Simulation summary

Q: What does vdW-DF2 give for Sc substituting for W (5-fold site) in La2W2O9 in P-1 (1 in 4)?
A: The net spin magnetic moment per cell is 3 μ_B and the largest atomic spin magnetic moment is 0.705 μ_B.

Task: estimate the PBEsol+D3 result for Cs2InBr5 in P4/mmm.
Answer: formation energy -1.8 eV/atom

Q: What does HSE06 hybrid DFT give for the (100) surface plane of Y2ScAu in Imm2 (7.1 Å thick film)?
A: The density of electronic states g(E) within roughly 0.2 eV on either side of the Fermi level is 0.712 states/eV per atom.

Q: What does EAM (force field) give for Zr4Co in Ibam?
A: The volume per atom is 20 Å3/atom.

Q: What does r2SCAN+rVV10 give for Al5As4Bi in I-4?
A: The hole eff. mass (directional harmonic avg.) is 0.248 m_e.

Task: estimate the HSE12 result for ZrNb2N3 in R32.
Answer: density of electronic states g(E) within roughly 0.4 eV on either side of the Fermi level 0.247 states/eV per atom

Q: What does HSE12s give for a (010) surface slab of RhCu5 (roughly 7 Å in thickness, outermost Cu sites occupied by Ag)?
A: The density of electronic states g(E) within roughly 0.2 eV on either side of the Fermi level is 0.303 states/eV per atom.

Task: estimate the r2SCAN meta-GGA result for the (110) surface plane of MnRhCoZn in F-43m (8.2 Å thick film).
Answer: calculated bandgap 0.0 eV

In the lab, MoTe2 (P63/mmc) shows an ionisation energy of 4.9 eV ((0001) face, photoemission).
Q: What does DFT-LDA give for a two-dimensional structure of MoTe2 in P-6m2 (1 layer thick)?
A: The ionization potential (IP) is 5.1 eV.

Task: estimate the r2SCAN meta-GGA result for Rb2PdH4 in I4/mmm.
Answer: unit cell dimension a 6.075 Å and unit-cell edge length c 8.072 Å

Task: estimate the r2SCAN meta-GGA result for the (111) surface of Ti2Rh6B in Fm-3m (4.5 Å film).
Answer: surface energy γ 2.4 J/m^2

Task: estimate the DFT (PBEsol) result for KLiZnO2 in C2/m.
Answer: volume per atom 13 Å3/atom

Task: estimate the HSEsol result for a (11-20) surface slab of PdAuCuSn2 (slab thickness of about 9 Å, surface indexed in the ordered cell).
Answer: calculated bandgap 0.0 eV

Task: estimate the r2SCAN+D3(BJ) result for a neutral native S interstitial (S_i) in TiSnTaS6 in Cm (calculated in a cell of 27 atoms).
Answer: density of electronic states g(E) within roughly 0.4 eV on either side of the Fermi level 0.353 states/eV per atom

Task: estimate the r2SCAN meta-GGA result for Cd2Zn3S4Se in I-4m2.
Answer: m_e* 0.17 m_e

Task: estimate the rev-vdW-DF2 result for InAuCuBi in P3m1.
Answer: density of electronic states g(E) within roughly 0.2 eV on either side of the Fermi level 0.337 states/eV per atom and Fermi-surface average of v_F 10.38 10⁵ m/s

Q: What does HSE06 hybrid DFT give for Mo substituting for Sn in Sr2SnO4 in P42/ncm (1 in 4) (remark: doubtful: differences from other cells or methods may come from unequal k-meshes, smearings or other settings)?
A: The largest atomic spin magnetic moment is 1.224 μ_B.

Q: What does SCAN+rVV10 give for NbW3S8 in R-3m (remark: doubtful: it includes the strain energy of another functional's geometry)?
A: The enthalpy of mixing ΔH_mix from the R-3m end members NbS2 and WS2 is -7.391 meV atom⁻¹.

Q: What does DFT (PBEsol) give for Y3AsS2 in P-3m1?
A: The calculated bandgap is 0.0 eV.

Task: estimate the r2SCAN meta-GGA result for a neutral S-site vacancy (V_S) (next to 1 Hg and 3 Zn) in Hg2ZnSTe2 in Cm (pure-element reservoirs, 36-atom supercell) (remark: doubtful: it includes the strain energy of another functional's geometry).
Answer: formation enthalpy 1.6 eV

Measurements on TiCo (Pm-3m) find a formation enthalpy of -82.6 kJ/mol (298 K, direct synthesis calorimetry).
Task: estimate the MACE-MPA-0 (machine-learned potential) result for TiCo in Pnma.
Answer: formation energy -0.4 eV/atom

In the lab, WS2 (P63/mmc) shows a = 3.154, c = 12.362 Å (tungstenite) and a density of 7.5 g/cm³ (C7).
Task: estimate the r2SCAN+D3(BJ) result for tungstenite (WS2) in P63/mmc.
Answer: unit cell dimension a 3.169 Å, unit-cell edge length c 12.40 Å, calculated density 7.640 g/cm^3, mean nearest-neighbor separation 2.405 Å and average interlayer spacing 6.198 Å

Task: estimate the HSE12 result for the (111) surface plane of Rb2ReI6 in Fm-3m (13.0 Å thick film) (remark: not the ground state).
Answer: largest atomic spin magnetic moment 2.465 μ_B

Q: What does HSE06 hybrid DFT give for a neutral interstitial H atom (H_i) in Cu7P in Fm-3m (Cu-rich environment, 32 atoms per supercell) (remark: doubtful: it includes the strain energy of another functional's geometry)?
A: The formation enthalpy is 0.5 eV.

Task: estimate the r2SCAN meta-GGA result for a neutral Zn-site vacancy (V_Zn) (next to 4 Se) in Cd2Zn2SSe3 in Amm2 (calculated in a cell of 32 atoms) (remark: doubtful: the moment doesn't fit the electron count, so bands are partly filled on this k-mesh).
Answer: net spin magnetic moment per cell 1.161 μ_B and largest atomic spin magnetic moment 0.199 μ_B

Q: What does HSE06 hybrid DFT give for Fe2P-type Pd2Ge?
A: The density of electronic states g(E) within roughly 0.4 eV on either side of the Fermi level is 0.181 states/eV per atom.

In the lab, ZrSSe (alloy, P-3m1) shows a band gap of 1.32 eV (optical absorption).
Q: What does HSE06+D3 give for ZrSSe in Cm?
A: The calculated bandgap is 1.3 eV.

Task: estimate the HSE06 hybrid DFT result for the (010) surface of Pt7Cu4 in P-1 (9.2 Å film).
Answer: density of electronic states g(E) within roughly 0.2 eV on either side of the Fermi level 0.542 states/eV per atom

Q: What does r2SCAN+rVV10 give for a neutral K-site vacancy (V_K) (site 1 of 2) in K2SrThS4 in P2/m (pure-element reservoirs, 48-atom supercell)?
A: The formation enthalpy is 4.1 eV.

Q: What does EAM (force field) give for Ti4Mo in P21/m (remark: doubtful: it relaxed to a cell whose proportions differ from the given one's by over 8%)?
A: The volume per atom is 17 Å3/atom.

Q: What does rVV10 give for a neutral Se-site vacancy (V_Se) (site 2 of 4) in Hf4SSe4Te3 in P1 (pure-element reservoirs, 24-atom supercell) (remark: doubtful: it relaxed to a cell whose proportions differ from the given one's by over 8%)?
A: The formation enthalpy is 3.8 eV.

Q: What does rev-vdW-DF2 give for La incorporated on the Y sublattice (La_Y) in YRu2CP in C2/c (1 in every 6 substituted) (remark: doubtful: it includes the strain energy of another functional's geometry)?
A: The substitution energy is 0.5 eV.